Simulation summary

When carbon ditelluride (space group Cmce) is calculated with LDA (remark: doubtful: it relaxed to a cell whose proportions differ from the given one's by over 8%), the lowest ω_opt(Γ) (< 0 if imaginary) is 46.89 1/cm.
We ran HSEsol on RhNiCu3Al5 (space group P4mm) (-2% biaxial strain in the (100) plane) and found that its average DOS within approximately ±0.2 eV of the Fermi level is 0.178 states/eV per atom, its strain energy is 3.384 meV atom⁻¹ and its mean biaxial stress (tension positive) is -2.554 GPa.
We ran rVV10 on Sr3In2O4Te2 (space group R-3m) (at 4.5 GPa) and found that its lattice constant a is 3.618 Å, its lattice parameter c is 56.55 Å, its ρ is 6.309 g/cm³, its average nearest-neighbor distance ⟨dNN⟩ is 2.653 Å, its shortest Sr–X distance (X in the first shell) is 2.521 Å and its longest Sr–neighbour distance in the first coordination sphere is 2.559 Å.
Measurements on Na2UF6 (P3) find a volume of 13.01 Å³/atom (diffraction). We ran PBEsol on Na2UF6 (space group P321) and found that its cell volume per atom is 12.7 Å³ per atom.
We ran SevenNet-0 (machine-learned potential) on La2Ni4GeSb3 (space group P-4m2) and found that its cell volume per atom is 19.6 Å³ per atom.
When CaF2 (Fm-3m) is measured, the band gap is 12.0 eV (approximate value). When PbCl2-type calcium fluoride is calculated with r²SCAN, the calculated bandgap energy is 8.67 eV.
We ran PET-OMat-S+D3(BJ) (machine-learned potential) on Ba3ZrTi2O9 (space group Amm2) (+1% biaxial strain in the (001) plane, other dimensions held) and found that its strain energy is 2.921 meV atom⁻¹ and its mean biaxial stress (tension positive) is 3.342 GPa.
When MoPF6 (space group R-3) is calculated with HSE06, the threshold energy for strong absorption (10 per micrometer) is 4.070 eV, the power reflection coefficient at 589 nm is 8.592 %, the RI at 589 nm is 1.829, the 589 nm extinction coefficient is 0.000, the RI at 193 nm is 1.564 and the 193 nm extinction coefficient is 0.732.
We ran r²SCAN on ferrous pyrophosphate (space group P21/c) and found that its calculated bandgap energy is 0.99 eV.
We ran optB88-vdW on NbCu3Al (space group Cmcm) (remark: doubtful: it includes the strain energy of another functional's geometry) and found that its E_form is -0.06 eV/atom.
We ran r²SCAN on HgMg2S2Te (space group P3m1) (+0.5% uniaxial strain along [0001]) and found that its lattice constant a is 4.229 Å, its lattice parameter c is 20.86 Å, its ρ is 4.532 g/cm³, its average nearest-neighbor distance ⟨dNN⟩ is 2.532 Å, its shortest Te–X distance (X in the first shell) is 2.710 Å and its longest Te–neighbour distance in the first coordination sphere is 2.847 Å.
Experiment gives BN (hexagonal, P63/mmc) an exciton binding energy of 130 meV, or 0.13 eV. Experiment gives BN (phase not stated) a refractive index of 2.0727 (at 1.22364e+06 nm, at 245 GHz). We ran HSE06+BSE on r-BN (space group R3m) and found that its binding energy Eb of the lowest-energy direct exciton is 0.858 eV, its first bright exciton energy EX is 5.174 eV and its refractive index n at 589 nm with electron-hole interaction is 2.200.